Simulation summary

Task: estimate the HISS result for Co2Fe3Mn2Ni3 (space group P4/mmm, tetragonal).
Answer: electronic DOS in a window of about ±0.2 eV centered on the Fermi energy 0.349 states/eV per atom, spin polarization near the Fermi level -44.23 % and largest atomic spin magnetic moment 3.681 μB

Task: estimate the rev-vdW-DF2 result for SbScSeTe2 (space group R-3m, rhombohedral).
Answer: cell volume per atom 28.9 A^3/atom

Q: What does HSE06+D3 give for O1-NiO2 (space group P-3m1) (+3.38% shear strain between [11-20] and [1-100]) (remark: doubtful)?
A: The CBM effective mass is 0.85 m0.

Task: estimate the DFT (PBEsol) result for Ru3Ti4 (space group R-3, rhombohedral).
Answer: cell volume per atom 14.4 A^3/atom

Q: What does DFT (r2SCAN) give for AsCsCu (space group C2/m, monoclinic) (-1% biaxial strain in the (100) plane)?
A: The cell volume per atom is 31.0 A^3/atom.

Q: What does DFT (r2SCAN) give for Ta3WB3 (space group R3m) (+1.5% uniaxial strain along [0001])?
A: The electronic DOS in a window of about ±0.2 eV centered on the Fermi energy is 0.384 states/eV per atom, the energy relative to the unstrained structure is 2.545 meV/atom and the uniaxial normal stress (compression negative) is 4.471 GPa.

Task: estimate the MS-B86bl result for AlB5N4P2 (space group P-6m2, hexagonal).
Answer: CBM effective mass 0.40 m0

Q: What does DFT (r2SCAN) give for Cu2FeGaO4 (space group P-6m2, hexagonal)?
A: The cell volume per atom is 11.1 A^3/atom.

Task: estimate the DFT (r2SCAN) result for Mo2Ta5 (space group R-3m, rhombohedral).
Answer: a-axis lattice constant 4.629 Å, lattice parameter c 19.58 Å, mass density 15.03 g/cm^3 and ⟨dNN⟩ 2.732 Å

Task: estimate the DFT (PBEsol) result for Pt2Al (space group Pnma) (+0.5% biaxial strain in the (100) plane).
Answer: cell volume per atom 14.5 A^3/atom

Q: What does hybrid DFT (HSE06) give for AuCu2GaSc4 (space group R-3m, rhombohedral)?
A: The elastic stiffness c33 is 185.8 GPa, the elastic stiffness c44 is 43.48 GPa, the Poisson's ratio from the Hill-averaged bulk and shear moduli is 0.284, the longitudinal sound speed in the polycrystalline material is 4.938 km s⁻¹, the polycrystalline shear wave velocity is 2.713 km s⁻¹ and the Debye temperature (elastic) is 341.3 K.

Task: estimate the DFT (r2SCAN) result for Br4Rb2S (space group I4/mmm, tetragonal) (+1.5% shear strain between [100] and [001]).
Answer: energy relative to the unstrained structure 0.182 meV/atom and shear stress 0.101 GPa

Task: estimate the DFT (r2SCAN) result for Pb2Hf2ZrO8 (space group C2/m) (at 15 GPa).
Answer: a-axis lattice constant 11.39 Å, unit-cell parameter b 6.271 Å, lattice parameter c 5.431 Å, mass density 9.063 g/cm^3, ⟨dNN⟩ 2.080 Å and d_min(O–first shell) 2.004 Å

Q: What does HSE06+D3 give for Br2H2Si (space group C2/c, monoclinic) (at 4 GPa)?
A: The cell volume per atom is 17.6 A^3/atom.

Task: estimate the hybrid DFT (HSE06) result for CoOsZr2 (space group R-3m, rhombohedral) (+1.5% biaxial strain in the (110) plane) (remark: not the ground state).
Answer: calculated Eg 0.00 eV

Task: estimate the DFT (PBEsol) result for Al2FeNi5 (space group I4/mmm, tetragonal).
Answer: electronic DOS in a window of about ±0.2 eV centered on the Fermi energy 0.844 states/eV per atom, spin polarization near the Fermi level -69.66 % and largest atomic spin magnetic moment 2.442 μB

Task: estimate the SevenNet-l3i5 (machine-learned potential) result for Ir2PdPt (space group P4/mmm, tetragonal) (remark: without LO-TO splitting).
Answer: top zone-centre optical mode 169 cm^-1

Q: What does HSE06+D3 give for LaH2Br (space group R-3m) (+0.75% shear strain between [11-20] and [0001])?
A: The calculated smallest valence-to-conduction band gap at the same k-point is 3.545 eV, the energy relative to the unstrained structure is 0.007 meV/atom and the shear stress is 0.046 GPa.

Q: What does MACE-MPA-0+D3(BJ) (machine-learned potential) give for YSiTe3 (space group P-31m)?
A: The wavenumber of the lowest-lying optical phonon at the Brillouin zone centre (negative if imaginary) is 21.60 cm^-1.

Task: estimate the DFT (PBEsol) result for NiFe3 (space group R-3m).
Answer: magnetic moment per atom 2.05 μ_B/atom

Q: What does SevenNet-0 (machine-learned potential) give for ordered GaAs0.5Sb0.5 (space group Fdd2, orthorhombic) (I-4 order)?
A: The energy relative to the I-42d ordering is 0.000 meV/atom.

Q: What does DFT (PBEsol) give for CuGa3Sc2 (space group P3m1, trigonal)?
A: The incompressibility is 96 GPa.

Task: estimate the PET-OMat-S+D3(BJ) (machine-learned potential) result for CTe2 (space group Pbcn) (at 1 GPa) (remark: without LO-TO splitting).
Answer: top zone-centre optical mode 1031 cm^-1

Q: What does optB86b-vdW give for Cs2I5Sc (space group P4/mmm, tetragonal)?
A: The calculated Eg is 1.92 eV.

Q: What does optB88-vdW give for HfSe4Ta (space group P-3m1, trigonal)?
A: The electronic DOS in a window of about ±0.4 eV centered on the Fermi energy is 0.374 states/eV per atom.

Q: What does hybrid DFT (HSE06) give for ClEuH (space group P4/nmm, tetragonal) (-0.5% uniaxial strain along [110])?
A: The calculated Eg is 1.94 eV.

Q: What does DFT (PBEsol) give for As2BaNb (space group R-3m, rhombohedral) (on the lattice of BaNbP2)?
A: The electronic DOS in a window of about ±0.2 eV centered on the Fermi energy is 0.569 states/eV per atom and the mean Fermi velocity ⟨vF⟩ is 3.937 10⁵ m/s.

Q: What does rev-vdW-DF2 give for C26H10F4S4 (space group P21/c) (at 1.5 GPa)?
A: The cell volume per atom is 10.4 A^3/atom.
Experimentally, C26H10F4S4 (P21/c) at ambient pressure has a volume of 11.46 Å³/atom (113 K, diffraction).

Task: estimate the r²SCAN+D3(BJ) result for C2ClNO (space group P-1, triclinic) (at 1 GPa) (remark: doubtful).
Answer: harmonic mean of the directional hole effective masses 3.919 m0

Task: estimate the hybrid DFT (HSE06) result for RbRhS2 (space group R3m, rhombohedral).
Answer: cell volume per atom 21.0 A^3/atom

Task: estimate the MACE-MPA-0 (machine-learned potential) result for Au2BiIn3Ni10 (space group Pmmm, orthorhombic) (remark: without LO-TO splitting).
Answer: top zone-centre optical mode 226 cm^-1

Task: estimate the PBEsol+D3(BJ) result for AsClCu2 (space group P3m1, trigonal).
Answer: electronic DOS in a window of about ±0.2 eV centered on the Fermi energy 0.347 states/eV per atom and mean Fermi velocity ⟨vF⟩ 5.320 10⁵ m/s